Compound  Symmetry  System  Functional  Remark  Result  lab value
ordered In0.75Ga0.25Te  I422  -  r²SCAN  -  electron effective mass 0.17 electron masses  -
FeSi  P213  on the lattice of RuSi  GGA-PBEsol  -  mean distance to the nearest neighbour 2.341 Å; mean distance from the Fe site to its 13 nearest neighbours 2.683 Å  -
BVO4  I-4  under uniaxial strain of +1.6% in the [110] direction, other dimensions fixed  r²SCAN  -  calculated smallest direct gap 3.282 eV  -
CsNa2Fe2F7 (cesium sodium iron fluoride)  I4/mmm  -  PBE+U  -  lattice constant a 4.284 Å; lattice constant c 19.99 Å  -
CdZn3O4  Cm  +2% uniaxial strain along [100]  PET-OMAD-S+D3(BJ) (machine-learned potential)  -  volume 13 Å³ per atom  -
AlIn2Ga3As6 (aluminum indium gallium arsenide)  Cm  strained +1.2% in shear between [001] and [010]  GGA-PBE  -  calculated band gap 0.0 eV  -
CaLa2TiO6  P21/c  -1.5% uniaxial strain along [010]  DFT-LDA  -  energy relative to the unstrained cell 1.357 meV/atom; uniaxial stress, positive in tension -2.221 GPa  -
intermetallic MnFeCo2Ni4  Pmm2  +1.2% uniaxial strain parallel to [001]  MACE-MPA-0 (machine-learned potential)  -  volume 11 Å³ per atom  -
TaTi3Zn2Si2 (tantalum titanium zinc silicide)  Cmcm  -  optB88-vdW  -  density of states within about 0.4 eV of the Fermi level 0.579 states/eV per atom  -
Mo3ReS7Se  P3m1  -  DFT-LDA  -  magnetic moment 0.0 μB per atom  -
ordered Sc0.625In0.375N  Pmm2  -  GGA-PBE  -  lowest optical phonon at the zone centre (negative if imaginary) 100.1 cm⁻¹  -
ordered Ge0.5Si0.5O2  Cmmm  -0.8% uniaxial strain parallel to [100]  HSE06@PBE  -  calculated band gap 5.1 eV  -
19H-silicon carbide  -  -  WC  -  volume 10 Å³ per atom  volume 10.34 Å³/atom (diffraction)
Na2AgI3 (sodium silver iodide)  P-3m1  -  r²SCAN  -  volume 32 Å³ per atom  -
GaAlO3 (gallium aluminum oxide)  R3  biaxial ε∥ = +1%, (0001) plane  GGA-PBE  -  calculated smallest direct gap 3.936 eV  GaAlO3 (alloy, R-3c): band gap 6.45 eV (film, XPS energy-loss onset)
CuInV2O6  P4/mmm  -  GGA-PBE  doubtful  largest spin moment on one atom 0.473 μB  -